Calculated properties

| crystal | symmetry | system | method | remark | result | measured |
|---|---|---|---|---|---|---|
| MgHg$_4$Se$_2$Te$_3$ | #119 | - | PET-MAD-S 1.6 (machine-learned potential) | without LO-TO splitting | highest Γ-point phonon frequency 272 cm⁻¹ | - |
| WTiSiGe$_3$ | #5 | - | PBEsol+DMFT | - | maximum PM-phase persistent d-shell moment 0.109 Bohr magnetons; largest equal-time local magnetic moment of any d shell 1.631 Bohr magnetons; QP mass enhancement 1.064 | - |
| Mg$_4$AuAl | #97 | - | EAM (force field) | doubtful: it relaxed to a cell whose proportions differ from the given one's by over 8% | bulk modulus B$_0$ 60 GPa | - |
| MgAg$_2$Sn | #123 | - | hybrid DFT (HSE06) | without LO-TO splitting | highest Γ-point phonon frequency 218 cm⁻¹ | - |
| Ga$_2$B$_6$N$_5$P$_3$ | #156 | - | DFT (PBEsol) | - | calculated energy gap 0.2 eV | - |
| Pb$_2$H$_2$O$_2$ClBr | #156 | - | hybrid DFT (HSE06) | - | calculated energy gap 4.0 eV | - |
| TaIrSi | #216 | -1.5% [111] uniaxial strain | DFT (r2SCAN) | - | E$_{strain}$ 3.741 meV/atom; σ (uniaxial, tension positive) -4.607 GPa | - |
| AlB$_4$N$_4$P | #160 | - | DFT (PBEsol) | - | cell volume per atom 8 Å³ per atom | - |
| B2 NiMn | Pm-3m | +0.8% uniaxial strain along [110] | DFT-LDA | - | calculated energy gap 0.0 eV | unstrained NiMn (L1_0, P4/mmm): band gap = 0 eV (a metal, no gap) |
| Sr2IrRuFe2Sn4 | C222 | on the lattice of Sr2IrRuFe2Ge4 | DFT (PBEsol) | - | DOS within ~0.2 eV of E$_F$ 0.874 states/eV per atom; near-E$_F$ spin polarization -55.39 %; largest atomic spin magnetic moment 1.371 Bohr magnetons | - |
| Ba$_3$MoO$_6$ | #148 | - | hybrid DFT (HSE06) | - | calculated energy gap 3.8 eV | - |
| NbVFe$_2$Sb$_2$ | #115 | - | GW (G0W0 from PBEsol) | - | calculated energy gap 0.4 eV | - |
| MgPb$_3$Sn$_2$Te$_6$ | #156 | - | PET-OMAD-S (machine-learned potential) | - | formation energy -0.4 eV/atom | - |
| KAg$_2$AsCl$_6$ | #148 | - | DFT (r2SCAN) | - | density ρ 3.133 g cm⁻³; average nearest-neighbor distance 2.617 Å; unit-cell edge length a 6.759 Å; lattice parameter c 21.80 Å; avg. NN distance at the As site (6 neighbors) 2.517 Å | - |
| Cu$_2$ZnSiS$_4$ | #31 | -1.5% isotropic strain within the (001) plane | DFT (PBEsol) | - | E$_{strain}$ 4.350 meV/atom; average of the two in-plane principal stresses (tension taken as positive) -2.679 GPa | - |
| RbKZn2As2 | P-3m1 | - | DFT (PBEsol) | - | orientationally averaged effective hole mass (harmonic average) 0.073 m_0; Hill-averaged shear modulus G$_H$ 24.15 GPa; Young's modulus (Voigt–Reuss–Hill average) 58.84 GPa; single-crystal elastic constant C11 101.9 GPa; single-crystal elastic constant C12 30.15 GPa | - |
| CaSc$_2$HfO$_6$ | #148 | - | DSH | - | calculated energy gap 8.1 eV | - |
| Cs4Li4Te3Se | I4mm | - | DFT (PBEsol) | - | bulk modulus B$_0$ 17 GPa | - |
| TiNH | #216 | - | MACE-MPA-0 (machine-learned potential) | - | frequency of the lowest Γ-point optical mode (negative values denote imaginary frequencies) 372.4 cm⁻¹ | - |
| LiAuO2 | Cmcm | - | AM05 | doubtful | orientationally averaged effective hole mass (harmonic average) 1.796 m_0 | - |
| K$_2$BaCd$_2$O$_4$ | #12 | - | hybrid DFT (HSE06) | - | formation energy -1.4 eV/atom | - |
| LuVN$_2$ | #194 | - | rev-vdW-DF2 | doubtful: the gap is so narrow that the bands may be crossed or inverted | calculated minimum direct band gap 0.157 eV | - |
| CrCuSe$_4$ | #10 | same cell size and shape as CrAuSe$_4$ | DFT-LDA | - | magnetic moment 0.0 Bohr magnetons per atom | - |
| Sc$_2$InGaO$_6$ | #164 | at p = 3 GPa | hybrid DFT (HSE06) | - | ΔV/V$_0$ -1.650 % | - |
| BaPb$_2$V$_6$O$_{18}$ | #5 | - | DFT (r2SCAN) | without LO-TO splitting | highest Γ-point phonon frequency 983 cm⁻¹ | - |
| MgCd$_2$HgSeTe$_3$ | #8 | - | PET-OMat-S (machine-learned potential) | without LO-TO splitting | highest Γ-point phonon frequency 255 cm⁻¹ | - |
| CaCO$_3$ | #40 | - | SevenNet-l3i5 (machine-learned potential) | - | cell volume per atom 13 Å³ per atom | volume = 12.22 Å³/atom (diffraction) |
| Pt$_6$GaSb | #225 | - | r2SCAN+SOC | - | formation energy -0.3 eV/atom | - |
| Ba4MgAl | P4/mmm | - | DFT (PBEsol) | without LO-TO splitting | highest Γ-point phonon frequency 169 cm⁻¹ | - |
| Co1 Ge4 Mn2 Ru1 Y2 | C222 | - | DFT (r2SCAN) | - | cell volume per atom 17 Å³ per atom | - |
| Sb$_3$AsNb$_4$O$_{16}$ | #1 | - | MACE-MPA-0 (machine-learned potential) | - | bulk modulus B$_0$ 48 GPa | - |
| In4Ga2As3Sb3 | P3m1 | +0.5% uniaxial strain along [1-100] | DFT (PBEsol) | - | cell volume per atom 30 Å³ per atom | - |